DFT results

Within r²SCAN, CsAsO2 (P-4) is found to have a volume of 24 Å3/atom.
LiCaScN2 (Cmc21) was studied in r²SCAN+rVV10, where its E_form equals -1.2 eV atom⁻¹.
SrBr2F (I4/mmm) was studied in r²SCAN+rVV10, where its calculated Kane energy parameter of the lowest vertical band-to-band transition equals 0.02 eV.
LiCaLaSe3 (Cmcm) was studied in r²SCAN+rVV10, where its magnetic moment per atom equals 0.0 μB per atom.
Sn3PF3 (R3c) was studied in r²SCAN, where its E_form equals -1.3 eV atom⁻¹.
RbF (F-43m) was studied in HSE, where its calculated direct gap E_g^dir equals 6.91 eV. Experimentally, RbF (Fm-3m) has a band gap of 10.3 eV.
CaCl2 (Cmmm) was studied in HSE, where its volume equals 30 Å3/atom. In experiments on CaCl2 (Pnnm), the volume is 28.09 Å³/atom (diffraction).
CuAgZn4 (F-43m) was studied in r²SCAN, where its E_form equals 0.0 eV atom⁻¹.